When KSrMoF6 [P-31c] is calculated with r²SCAN+U shifted to the HSE06 gap, the refractive index at long wavelengths is 1.47, the electronic permittivity is 2.16, the refractive index at 589 nm is 1.48, the birefringence at long wavelengths is 0.031, the birefringence at 589 nm is 0.033 and the Abbe number is 67. We ran r²SCAN shifted to the HSE06 gap on ZnTeO4 [C2/c] and found that its refractive index at long wavelengths is 1.85, its electronic permittivity is 3.43, its refractive index at 589 nm is 1.89, its birefringence at long wavelengths is 0.089, its birefringence at 589 nm is 0.100 and its Abbe number is 31. When K2FeVS4 [#70] is calculated with r²SCAN+rVV10 shifted to the HSE06 gap, the refractive index at long wavelengths is 2.28, the electronic permittivity is 5.18, the refractive index at 589 nm is 2.50, the birefringence at long wavelengths is 0.481, the birefringence at 589 nm is 0.766 and the onset of direct absorption at 1 per μm is 2.58 eV. When DyI2Cl [#12] is calculated with r²SCAN+rVV10 shifted to the HSE06 gap, the refractive index at long wavelengths is 1.96, the electronic permittivity is 3.82, the refractive index at 589 nm is 2.02, the birefringence at long wavelengths is 0.098, the birefringence at 589 nm is 0.119 and the Abbe number is 19. We ran r²SCAN shifted to the HSE06 gap on InSb(P2O7)2 [#33] and found that its refractive index at long wavelengths is 1.64, its electronic permittivity is 2.67, its refractive index at 589 nm is 1.65, its birefringence at long wavelengths is 0.002, its birefringence at 589 nm is 0.003 and its Abbe number is 62. In experiments on SnSe (Pnma), the refractive index is 3.8 (at 589 nm) and the electronic permittivity is 16 (single crystal, along c, 295 K, far-infrared reflectance). We ran r²SCAN+rVV10 shifted to the HSE06 gap on tin selenide [#160] and found that its refractive index at long wavelengths is 7.06, its electronic permittivity is 49.9, its refractive index at 589 nm is 5.23, its birefringence at long wavelengths is 0.155, its birefringence at 589 nm is 0.157 and its onset of direct absorption at 1 per μm is 0.20 eV. We ran r²SCAN+rVV10 shifted to the HSE06 gap on Sn2GeS4 [#8] and found that its refractive index at long wavelengths is 2.93, its electronic permittivity is 8.59, its refractive index at 589 nm is 3.64, its birefringence at long wavelengths is 0.720, its birefringence at 589 nm is 1.658 and its onset of direct absorption at 1 per μm is 1.61 eV. We ran r²SCAN shifted to the HSE06 gap + SOC on Tl2Sr3I8 [C2/m] and found that its refractive index at long wavelengths is 1.95, its electronic permittivity is 3.80, its refractive index at 589 nm is 2.03, its birefringence at long wavelengths is 0.047, its birefringence at 589 nm is 0.060 and its Abbe number is 16. We ran r²SCAN+rVV10 shifted to the HSE06 gap on InGa3As4 [#215] and found that its refractive index at long wavelengths is 3.33, its electronic permittivity is 11.1, its refractive index at 589 nm is 3.80, its onset of direct absorption at 1 per μm is 1.06 eV, its computed onset above band gap is 0.05 eV and its onset of direct absorption at 10 per μm is 2.40 eV. We ran r²SCAN shifted to the HSE06 gap on Sr2GaCmO5 [Fmmm] and found that its refractive index at long wavelengths is 1.96, its electronic permittivity is 3.85, its refractive index at 589 nm is 2.00, its birefringence at long wavelengths is 0.012, its birefringence at 589 nm is 0.014 and its Abbe number is 38. We ran r²SCAN+rVV10 shifted to the HSE06 gap on KPbP [#186] and found that its refractive index at long wavelengths is 3.08, its electronic permittivity is 9.48, its refractive index at 589 nm is 3.81, its birefringence at long wavelengths is 0.408, its birefringence at 589 nm is 1.260 and its onset of direct absorption at 1 per μm is 1.06 eV. When K3Ga3As4 [#52] is calculated with r²SCAN+rVV10 shifted to the HSE06 gap, the refractive index at long wavelengths is 2.87, the electronic permittivity is 8.24, the refractive index at 589 nm is 3.39, the birefringence at long wavelengths is 0.308, the birefringence at 589 nm is 0.420 and the onset of direct absorption at 1 per μm is 1.85 eV. We ran r²SCAN shifted to the HSE06 gap on Rb2Tl2PtO6 [C2/m] and found that its refractive index at long wavelengths is 2.20, its electronic permittivity is 4.86, its refractive index at 589 nm is 2.35, its birefringence at long wavelengths is 0.344, its birefringence at 589 nm is 0.454 and its onset of direct absorption at 1 per μm is 2.95 eV. We ran r²SCAN+rVV10 shifted to the HSE06 gap on Li2CeBr6 [#163] and found that its refractive index at long wavelengths is 1.99, its electronic permittivity is 3.97, its refractive index at 589 nm is 2.13, its birefringence at long wavelengths is 0.061, its birefringence at 589 nm is 0.088 and its onset of direct absorption at 1 per μm is 2.83 eV. We ran r²SCAN shifted to the HSE06 gap on CsYCr2O8 [P-3m1] and found that its refractive index at long wavelengths is 1.86, its electronic permittivity is 3.46, its refractive index at 589 nm is 1.93, its birefringence at long wavelengths is 0.027, its birefringence at 589 nm is 0.023 and its Abbe number is 17. When SrCa4Se5 [#12] is calculated with r²SCAN+rVV10 shifted to the HSE06 gap, the refractive index at long wavelengths is 2.23, the electronic permittivity is 4.98, the refractive index at 589 nm is 2.34, the birefringence at long wavelengths is 0.000, the birefringence at 589 nm is 0.001 and the Abbe number is 16.